Calculated properties

Hg2GeSe4 (I-4) | HSE06@PBE | calculated band gap: 1.17 eV; vs experimental value: optical gap 1.17 eV (at an unstated temperature, by diffuse reflectance)
demicheleite-(I) (BiSI), +1.5% uniaxial deformation along [010] | PBE+D3(BJ) | calculated band gap: 1.71 eV; vs experimental value: unstrained BiSI (Pnma): optical gap 1.58 eV (light polarised E perpendicular to c)
cubic K3Bi | LDA | calculated band gap: 0.37 eV
ZrTe2 (#164), (0001) biaxial strain, ε = -0.75% | LDA | calculated band gap: 0.00 eV
AuAg9In2 (#65), -1.6% uniaxial deformation along [100] | r2SCAN+rVV10 | calculated band gap: 0.00 eV
La2YSc3O9 (#123) | GGA-PBE | calculated band gap: 2.65 eV
IrCu (#187), uniaxially strained by -2.25% along [1-100], zero transverse strain | GGA-PBE | calculated band gap: 0.00 eV
Bi2O2Se (#139), -0.75% uniaxial deformation along [001] | HSEsol | calculated band gap: 0.97 eV